The neutral V(O) defect (4-fold site) in Ga1 Li1 O4 Si1 [C2/m] (supercell of 28 atoms) was studied in HSE06@PBE, where its calculated largest spacing between adjacent energy levels near the Fermi level equals 3.787 eV and its calculated HOMO-LUMO gap equals 3.787 eV.

AgAl [R-3m] was studied in LDA (VWN) (remark: doubtful), where its electronic DOS in a window of about ±0.4 eV centered on the Fermi energy equals 0.350 states/eV per atom.

In the lab, GeSe (orthorhombic (GeS-type, Pnma)) shows an ionisation energy of 5.47 eV (photoemission). A two-dimensional (2D) nanosheet of orthorhombic germanium monoselenide (3 ML) was studied in HSE06, where its VBM depth below vacuum equals 4.84 eV.

Within optB88-vdW, a two-dimensional (2D) nanosheet of Hf2 S6 Sn1 [C2/m] (2 ML) is found to have a hole eff. mass (directional harmonic avg.) of 0.443 m_0.

The N(O) defect (site 3 of 4) in lithium zinc orthogermanate [Pc] (with 12.5% nitrogen) was studied in HSE06@PBE, where its calculated HOMO-LUMO gap equals 2.182 eV, its net spin magnetic moment per cell equals 1 Bohr magnetons and its maximum local spin moment equals 0.278 Bohr magnetons.

Within RPBE, the neutral V(Li) defect in lithium chloride [R-3m] (biaxial ε_∥ = +1% on (111), 32 atoms/cell) (remark: doubtful) is found to have a net spin magnetic moment per cell of 0.000 Bohr magnetons and a maximum local spin moment of 0.000 Bohr magnetons.

Hf5Zr [P-6m2] was studied in PBEsol, where its cell length a equals 3.162 Å and its unit-cell parameter c equals 15.07 Å.

Within PBE, the (0 0 1) face of iron diantimonide [Pnnm] (t_film = 6.6 Å) is found to have a net magnetization of 0.47 Bohr magnetons per atom.

The (0 1 0) face of Be1 S2 Se1 Zn2 [Imm2] (t_film = 5.6 Å) was studied in PBEsol, where its calculated direct band gap equals 2.504 eV.

Within LDA, the (0 1 0) face of C3 Ge2 Si1 [Cm] (t_film = 8.0 Å) (remark: doubtful: it includes the strain energy of another functional's geometry) is found to have a surface energy of 1.67 J/m2.

Ag1 Cu3 O1 S1 [R3m] was studied in HSE06, where its calculated energy band gap equals 2.19 eV.

Within r2SCAN, Ag2 Pt3 [C2/m] is found to have an electronic DOS in a window of about ±0.4 eV centered on the Fermi energy of 0.796 states/eV per atom.

Experimentally, bulk FeSi2 (β, Cmce) has a band gap of 0.85 eV (direct). Within PBE, the (1 1 1) face of CaF2-type iron disilicide (t_film = 12.4 Å) is found to have a calculated energy band gap of 0.00 eV.

Ga substituting for Al (site 2 of 3) in Na7Al3O8 [P-1] (1 in 6) was studied in LDA, where its calculated largest spacing between adjacent energy levels near the Fermi level equals 2.760 eV and its calculated HOMO-LUMO gap equals 2.760 eV.

Within r2SCAN, the (11-20) face of LiNbO3-type magnesium metasilicate (t_film = 7.3 Å) is found to have an E_vac − E_CBM of 2.60 eV.

A (111)-cut slab of Fe3 Pt1 (approximately 9 Å thick) was studied in PW91, where its calculated energy band gap equals 0.00 eV.

A neutral N vacancy in HfNbCN [P4/mmm] (under +1.5% of biaxial strain in the (001) plane (on the ordered crystal's own axes), 32-atom cell) was studied in PBEsol, where its electronic DOS in a window of about ±0.4 eV centered on the Fermi energy equals 0.360 states/eV per atom.

The neutral V(In) defect in ordered YSc0.5In0.5N2 [I4/mmm] (32-atom cell, chemical potentials of the pure elements) was studied in LDA (remark: doubtful: it includes the strain energy of another functional's geometry), where its E_form equals 4.33 eV.

Within EAM (force field), the (0 0 1) face of Co5 Fe1 [P2/m] (t_film = 12.0 Å) is found to have a surface energy of 1.96 J/m2.

Within r2SCAN, LiC6 [P6/mmm] is found to have an electronic DOS in a window of about ±0.4 eV centered on the Fermi energy of 0.150 states/eV per atom.

Within PBE, the (0001) face of Ba1 Pb3 [R-3m] (t_film = 14.3 Å) (remark: doubtful: it includes the strain energy of another functional's geometry) is found to have a surface energy of 0.36 J/m2.

As measured, CuGaSe2 (I-42d) has a band gap of 1.68 eV (chalcopyrite). Within SCAN, chalcopyrite CuGaSe2 [I-42d] is found to have a calculated direct band gap of 0.431 eV.

Ag substituting for Mg in MgPbO3 [R3c] (12.5% Ag) was studied in PBEsol, where its cell length a equals 5.445 Å, its unit-cell parameter c equals 14.42 Å, its average bond length at the dopant site (6 nearest neighbors) equals 2.241 Å and its volume change per atom equals 1.888 %.

Within PBEsol, Al1 B1 Ga1 N6 Sc3 [Cm] is found to have a mean interatomic distance between gallium and its 4 nearest neighbouring atoms of 1.957 Å and a mean interatomic distance between boron and its 4 nearest neighbouring atoms of 1.767 Å.

A two-dimensional (2D) nanosheet of ordered AlSe0.5S0.5 [P63mc] (2 ML) was studied in MACE-MPA-0+D3(BJ) (machine-learned potential), where its cleaving energy equals 0.18 J/m2.

Within PW91, the (001) surface of InTe [Fm-3m] (18.9 Å film) is found to have a vacuum work function of 4.39 eV.

Within PBEsol, Bi3 K5 Sr2 [I4/mmm] is found to have an incompressibility of 15 GPa.

Within PET-OMat-S (machine-learned potential), the neutral Si(C) defect (4-fold site) in C2 Si1 W1 [P63mc] (32-atom cell, chemical potentials of the pure elements) is found to have an E_form of 1.14 eV.

Within PBE, the Cr(W) defect (next to 12 Al) in Al5 Cu1 W2 [Cmmm] (25% Cr doping, +1.6% biaxial strain in the (110) plane) is found to have an electronic DOS in a window of about ±0.4 eV centered on the Fermi energy of 0.277 states/eV per atom, a spin polarization near E_F of 14.45 %, a net spin magnetic moment per cell of 0.182 Bohr magnetons and a maximum local spin moment of 0.305 Bohr magnetons.

A two-dimensional (2D) nanosheet of S1 Se3 Sn1 Zr1 was studied in PET-MAD-S 1.6 (machine-learned potential), where its ΔE_mix vs. isostructural 2D ZrSnS4 and 2D ZrSnSe4 equals -8.324 meV per atom.

A two-dimensional (2D) nanosheet of Bi1 Cl4 Li1 [C2/m] (1-layer slab) was studied in PBE+D3, where its calculated direct band gap equals 3.141 eV.

Within revTPSS, the (1 1 0) face of N3 Na1 Si2 [Cmc21] (t_film = 4.8 Å) (remark: doubtful: it includes the strain energy of another functional's geometry) is found to have a surface energy of 1.34 J/m2.